Simulation summary

HISS predicts that monoclinic Ge4 O9 Sr1 [C2] has a volume of 12.4 Å³/atom. Experimentally, Ge4 O9 Sr1 (P321) has a volume of 12.60 Å³/atom (293 K, diffraction).
vdW-DF3-opt2 gives rhombohedral P1 Si1 [R3m] (under an applied pressure of 4 GPa) a volume of 18.5 Å³/atom. Measurements on P1 Si1 (Cmc21) at ambient pressure find a volume of 20.64 Å³/atom (293 K, diffraction).
r2SCAN predicts that tetragonal As1 Pt1 Sr1 [I41md] has a volume of 23.2 Å³/atom.
PET-OMat-S (machine-learned potential) gives monoclinic As2 Se1 Te2 [P21/m] a volume of 31.2 Å³/atom.
r2SCAN predicts that Pd7Cu [Fm-3m] has a volume of 14.5 Å³/atom.
PBEsol predicts that orthorhombic ordered Sr0.5Ca0.5Rh2Sn2 [Cmmm] (+3% strain applied along the [001] axis) has a volume of 21.9 Å³/atom.
OFR2 predicts that orthorhombic C1 Si4 Sn1 [Imm2] (under an applied pressure of 12 GPa) has a volume of 16.7 Å³/atom.
PBEsol gives rhombohedral Ge1 La2 Rh3 [R-3m] (under biaxial strain of -3% in the (0001) plane) a volume of 17.7 Å³/atom.
PET-MAD-S 1.6 (machine-learned potential) gives V3Cu2 [I4/mmm] (at 6 GPa) a volume of 12.1 Å³/atom.
r2SCAN+SOC predicts that rhombohedral Mg1 Sr1 Zn2 [R-3m] has a volume of 25.4 Å³/atom.
r2SCAN+SOC predicts that monoclinic Ag1 Au1 In2 Zr8 [C2/m] has a volume of 21.7 Å³/atom.
PET-OMat-S (machine-learned potential) gives Hg4SiGe3Te4 [P3m1] a volume of 29.6 Å³/atom.
MS-PBEl gives tetragonal ordered Zn0.5Cd0.5O [I-42d] (under an applied pressure of 12 GPa) a volume of 12.1 Å³/atom.
r2SCAN gives monoclinic ordered Si0.5Ge0.125Sn0.375 [Cm] a volume of 25.6 Å³/atom.
HSE06 gives cubic F6 Ga1 La1 [Fm-3m] a volume of 18.8 Å³/atom.
PBEsol gives tetragonal Ta3 Zr5 [P4/mmm] a volume of 20.2 Å³/atom.
WC predicts that Ba3Mg3SbAs2H3 [R3] has a volume of 22.9 Å³/atom.
r2SCAN+SOC gives rhombohedral In2 Te1 [R-3m] a volume of 31.2 Å³/atom.
MS-B86bl predicts that tetragonal C2 Cs1 Cu1 [P42/mmc] (+1.5% strain applied along the [110] axis) has a volume of 29.9 Å³/atom.
PBEsol gives tetragonal ordered Ga0.5Al1.5NSb [P-4m2] a volume of 17.9 Å³/atom.
r2SCAN gives TaWMo2As4 [Pmm2] a volume of 16.5 Å³/atom.
HSE06 predicts that triclinic ordered BaSrTiSe2.5S1.5 [P1] has a volume of 29.6 Å³/atom.
SOGGA predicts that zinc-blende BP [F-43m] (-2.4% biaxial strain in the (111) plane) has a volume of 11.0 Å³/atom. Measurements on unstrained BP (F-43m) find a volume of 11.77 Å³/atom (diffraction).
r2SCAN+rVV10 predicts that ZnS [P3m1] (+1% biaxial strain in the (11-20) plane) has a volume of 19.6 Å³/atom. In experiments on unstrained ZnS (8-layer polytype, P63mc), the volume is 19.71 Å³/atom (diffraction).